Calculated properties

compound; symmetry; case; functional; remark; bulk elastic modulus [GPa]; measured
Mg4Zn3O7; R-3m; -; rigid-ion Morse (force field); -; 177; -
Rh2P; Fm-3m; -; r2SCAN; -; 245; -
FeCo₄Ni₃; P3m1; -; PET-OMat-S (machine-learned potential); -; 159; -
h-BN; P63/mmc; -; rev-vdW-DF2; -; 139; bulk modulus = 36.5 GPa (hexagonal (graphite-like), 300 K)
In₇P₆As; Cm; -; PET-MAD-S 1.6 (machine-learned potential); -; 63; -
WMoS₂Se₂; P-6m2; -; PBE+D3(BJ); -; 61; -
Mn3NiN; P-4m2; -; SevenNet-l3i5 (machine-learned potential); doubtful; 141; -
B20 RuSi; -; -; PBE; -; 202; -
Cs₄BiNbBr₁₂; R-3m; -; PET-OMat-S (machine-learned potential); -; 4; -
hexagonal close-packed Pd; -; -; EAM (force field); -; 195; Pd (Fm-3m): bulk modulus = 190 GPa (298 K)
geikielite (MgTiO3); R-3; -; rigid-ion Morse (force field); -; 165; bulk modulus = 161 GPa (single crystal, high-pressure single-crystal X-ray diffraction)
Fe; Fm-3m; -; PBEsol; doubtful; 306; Fe (Im-3m): bulk modulus = 170 GPa (isothermal)
Ta₃WSi₈; Immm; -; MACE-MPA-0 (machine-learned potential); -; 215; -
Nb2Cu; P4/mmm; on the lattice of Ga2Cu; PET-OMat-S (machine-learned potential); -; 201; -
LiLaSn2O6; Fm-3m; -; PBE; -; 153; -
IrNiSi₂; Pmn2₁; -; PET-OMat-S (machine-learned potential); -; 186; -